Computed values

| Compound | Space group | Case | Theory | Remark | Result | measured |
|---|---|---|---|---|---|---|
| GeSi5 | Imm2 | Ge_i^0 center, 30-site supercell, μ_Ge at the Ge-rich limit | PET-OMat-S (machine-learned potential) | - | formation energy 3.69 eV | - |
| Li2SeO4 | Cmcm | - | DFT (r2SCAN) | - | hole mass (harmonic mean over directions) 2.359 m_e | - |
| BaAlBTiO6 | R3 | - | DFT-PBE | doubtful | hole mass (harmonic mean over directions) 6.589 m_e | - |
| Zn2SnSiO6 | R3 | Al substituting for Zn (6-fold site), 1 in 8 | DFT-PBE | - | substitution energy -1.90 eV | - |
| ordered Hf0.5Ti0.5 | C2 | (100)-oriented surface, slab thickness = 6.6 Å | PET-OMat-S (machine-learned potential) | - | surface energy 1.84 J/m2 | - |
| orthorhombic GeS | - | - | rVV10 | - | volume 22.2 Å³/atom | volume 20.48 Å³/atom (diffraction) |
| Co2PtPdSi2 | P-4m2 | Cu_Co center (site 2 of 2), 25% Cu-doped | DFT-PBEsol | - | density of states within about 0.4 eV of the Fermi level 0.329 states/eV per atom | - |
| TiNbInC | P-6m2 | - | DFT-PBE | - | density of states within about 0.2 eV of the Fermi level 0.374 states/eV per atom | - |